compound  symmetry  case  measured  theory  remark  result
RhBi2  P21/c  -  volume 24.14 Å³/atom (diffraction)  r2SCAN meta-GGA  -  volume 24.8 Å³/atom
NpOs2Si2  I4/mmm  (100) surface, 4.1 Å film  -  DFT (PBEsol)  -  spin polarisation near the Fermi level 66.92 %
PbCdSn2Te2Se2  Pmmm, No. 47  -  -  DFT (PBEsol)  -  calculated band gap 0.00 eV
Hf3ZrC3N  Cm, No. 8  S_N (next to 3 Hf and 3 Zr), 1 out of 6  -  OFR2  -  density of states within about 0.4 eV of the Fermi level 0.175 states/eV per atom
TaNb4Si3  C2/c, No. 15  neutral Ta_Nb, 32-atom supercell  -  r2SCAN meta-GGA  -  density of states within about 0.4 eV of the Fermi level 0.511 states/eV per atom
RbUAuSe3  Cmcm, No. 63  (110) surface plane, 7.9 Å thin film  -  DFT (PBEsol)  -  net magnetic moment 0.33 μB/atom
SnGe6Si9  Pm  Pb substituting for Si (site 1 of 9), 1 in 18  -  WC  doubtful: it includes the strain energy of another functional's geometry  substitution energy 0.98 eV
TiRu3RhAl3  P4mm, No. 99  (110) surface plane, 8.5 Å thin film  -  HSE06 hybrid DFT  -  calculated band gap 0.00 eV
Sb2Se2Te  R-3m, No. 166  W_Sb, 1 out of 14  -  HSE06 hybrid DFT  -  calculated widest gap near the Fermi level 0.453 eV; calculated gap between filled and empty levels 0.453 eV; net spin moment of the cell 3 μB; largest spin moment on one atom 2.022 μB
SnGe3  Cm  B substituting for Ge (site 10 of 12), 1 in 36  -  optB88-vdW  -  density of states within about 0.4 eV of the Fermi level 0.111 states/eV per atom
TiW4  I4/m, No. 87  (110) surface plane, 19.9 Å thin film  -  r2SCAN+rVV10  -  work function 4.18 eV
LaAgS2O8  P-3m1, No. 164  -  -  DFT (PBEsol)  -  formation energy -1.86 eV/atom